DFT results

Nb4P3N (P63/mmc) by r2SCAN+rVV10 => average volume per atom 14.6 Å3/atom
Lu3MgN (Pm-3m) by r²SCAN => net magnetization 0.00 μ_B/atom
Ti3SiO (Cmcm) by r²SCAN => E_f -1.60 eV atom⁻¹
strontium molybdenum oxide SrMo2O4 (P-1) by r²SCAN => theoretical VBM–CBM gap 1.21 eV
scandium hafnium sulfide Sc2HfS5 (C2/m) by r2SCAN+rVV10 => theoretical minimum direct band gap 1.59 eV
barium molybdenum oxide BaMo2O7 (P4/mmm) by r²SCAN => E_f -2.25 eV atom⁻¹
Zr2Y2O2N2I3F (P21/m) by r2SCAN+rVV10 => net magnetization 0.00 μ_B/atom
chromium telluride CrTe (P42/mmc) by r²SCAN => E_f -0.20 eV atom⁻¹
NiPd2F6 (P21/c) by r2SCAN+U => E_f -1.71 eV atom⁻¹
magnesium ruthenium oxide MgRuO4 (I41md) by r²SCAN (remark: not an altermagnet) => current spin polarization P (maximized over direction) 0.00 %, maximal altermagnetic spin-splitting energy 0.00 eV, average altermagnetic (AM) splitting of opposite-spin bands 0.000 eV
GeSb2Po2Te2 (R-3m) by r2SCAN+D4 => average volume per atom 32.3 Å3/atom
copper arsenide Cu3As (P-3m1), no spin by r2SCAN+rVV10 => average volume per atom 13.6 Å3/atom [experiment: Cu3As (P-3c1): volume = 13.48 Å³/atom (diffraction)]
GaC3N5 (P21/c) by r2SCAN+rVV10 => net magnetization 0.00 μ_B/atom
zinc vanadium oxide ZnV2O4 (I41/a) by r2SCAN+U => shear elastic modulus 72 GPa, Young's modulus (Y) 191 GPa
ScAsF8 (P21/c) by r2SCAN+rVV10 => ρ 3.02 g/cm³, formation energy ΔEcp relative to the most competing phases -1 meV/atom, E_coh 4.50 eV atom⁻¹
SnCu2PS4F (P2) by r2SCAN+rVV10 => E_f -0.68 eV atom⁻¹
Zr3CO4 (Cmcm) by r2SCAN+rVV10 => average volume per atom 14.4 Å3/atom
ordered Co2Ge0.5Si0.5 (Pbam) by r²SCAN => site magnetic moment (max.) 1.95 μB, saturation magnetisation μ_0M_s 0.76 T, magnitude of the spin polarization at the Fermi level 24 %, energetic preference for ferromagnetism over the lowest-lying alternative ordering 22 meV per magnetic atom
scandium titanium nitride Sc10Ti13N27 (C2/m) by r²SCAN => E_f -1.82 eV atom⁻¹
Pt2As (P21/m) by the learned potential PET-MAD, at its own relaxed structure and not DFT's => V0 (MLIP-relaxed structure) 18.85 Å3/atom, ML-potential energy of formation for structures optimised with the same potential -0.212 eV atom⁻¹, ML-potential decomposition energy (negative if stable, all structures relaxed with the same potential) 111 meV/atom
Ca3CdSe4 (Pm-3m) by r2SCAN+rVV10 => shear elastic modulus 35 GPa, Young's modulus (Y) 88 GPa
vanadium molybdenum oxide VMo2O5 (Cc) by r2SCAN+U (remark: not an altermagnet, but too close in energy to one to be ranked) => current spin polarization P (maximized over direction) 0.00 %, maximal altermagnetic spin-splitting energy 0.00 eV, average altermagnetic (AM) splitting of opposite-spin bands 0.000 eV
WOI2 (C2/m) by r2SCAN+rVV10 => E_f -0.85 eV atom⁻¹
VCuSi (Pnma) by r²SCAN => average volume per atom 12.7 Å3/atom
iron scandium oxide Fe3ScO6 (R32) by HSE06 => E_f -2.22 eV atom⁻¹
magnesium titanium oxide MgTi2O5 (C2/m), no spin by r2SCAN+U => ρ 3.83 g/cm³ [experiment: MgTi2O5 (Cmcm): density = 3.58 g/cm³]
manganese rhodium boride MnRhB (Pnma), (301) face by r²SCAN => E_vac − EF 4.18 eV
Ti2VGa intermetallic (F-43m) by r²SCAN => site magnetic moment (max.) 2.39 μB, saturation magnetisation μ_0M_s 0.34 T, magnitude of the spin polarization at the Fermi level 20 %, energetic preference for ferromagnetism over the lowest-lying alternative ordering 138 meV per magnetic atom
sodium magnesium tungsten oxide Na4MgWO6 (P-1) by r2SCAN+rVV10 => bulk modulus K 90 GPa
Mn3Be intermetallic (Fm-3m) by r²SCAN => average volume per atom 12.8 Å3/atom
yttrium gold phosphide YAu3P2 (P21/m) by r2SCAN+rVV10 => E_f -0.54 eV atom⁻¹
Cs4LiInSn3 intermetallic (Cc) by HSE06 => theoretical minimum direct band gap 1.11 eV, theoretical Eg (with SOC) 1.10 eV